| compound | symmetry | theory | volume [Å³ per atom] | lab value |
|---|---|---|---|---|
| Dy6MoO12 | R-3 | r2SCAN+rVV10 | 13.3 | - |
| orthorhombic Sc$_5$W$_2$C$_7$ | #65 | r2SCAN | 12.5 | - |
| Li2TeCl6 | P-31m | r2SCAN+rVV10 | 22.0 | - |
| cubic In$_4$PS$_8$ | #216 | r2SCAN | 22.7 | - |
| spinel HgAl$_2$S$_4$ | - | r2SCAN+rVV10 | 19.4 | HgAl2S4 (I-4): volume 22.07 Å³/atom (diffraction) |
| tetragonal KMgAs | #129 | r2SCAN+rVV10 | 26.3 | - |
| rhombohedral Sr$_5$Cr$_5$O$_{14}$ | #166 | r2SCAN | 12.5 | - |
| tetragonal K$_2$CdGeTe$_4$ | #121 | r2SCAN+rVV10 | 32.7 | - |
| cubic LiPd$_3$In$_4$ | #229 | r2SCAN | 17.5 | - |
| orthorhombic HfZr$_2$O | #52 | r2SCAN | 17.8 | - |
| orthorhombic BaLuCuS$_3$ | #63 | r2SCAN | 22.5 | - |
| monoclinic Mg$_4$SiS$_6$ | #9 | HSE06 | 21.6 | - |
| rhombohedral LiMn$_3$Br$_8$ | #166 | r2SCAN+rVV10 | 25.6 | - |
| rhombohedral PrGeO | #166 | r2SCAN | 20.1 | - |
| tetragonal La$_2$CoO$_4$ | #139 | r2SCAN | 13.6 | La2CoO4 (Cmce): volume 13.50 Å³/atom (diffraction) |
| double perovskite barium magnesium tungstate | #225 | r2SCAN0 | 13.1 | volume 13.35 Å³/atom (diffraction) |
| MgBe2Te3 | Cc | r2SCAN | 26.0 | - |
| monoclinic zinc pyroarsenate | #12 | r2SCAN | 11.9 | Zn2As2O7 (C2/c): volume 12.13 Å³/atom (240 K, diffraction) |
| tetragonal Ga$_2$GeS | #122 | HSE06 | 22.3 | - |
| rhombohedral LiHfS$_2$ | #160 | r2SCAN | 17.9 | - |
| Sr2NiIrO6 | I4/m | r2SCAN | 12.1 | - |
| orthorhombic AgCu$_2$PS$_4$ | #31 | r2SCAN+rVV10 | 18.2 | - |
| cubic PtCdBi | #216 | r2SCAN | 23.5 | - |
| BaGa2Se4 | Cccm | r2SCAN+rVV10 | 28.6 | - |
| rhombohedral HgGa$_4$As$_4$S | #160 | r2SCAN | 23.3 | - |
| gamma-In2Se3 | P61 | r2SCAN | 29.9 | volume 28.22 Å³/atom (diffraction) |
| Hf2Se3 | Cc | r2SCAN | 22.5 | - |
| massicot (plumbous oxide) | - | rev-vdW-DF2 | 19.9 | volume 19.22 Å³/atom (diffraction) |
| tetragonal Ti$_3$WC$_4$ | #139 | r2SCAN | 10.1 | - |
| tetragonal lanthanum copper oxytelluride | #129 | r2SCAN | 20.5 | - |
| Pt2Mo-type MoNi$_2$ | - | r2SCAN+rVV10 | 11.9 | - |
| Cu3In | P63/mmc | PBEsol | 13.6 | - |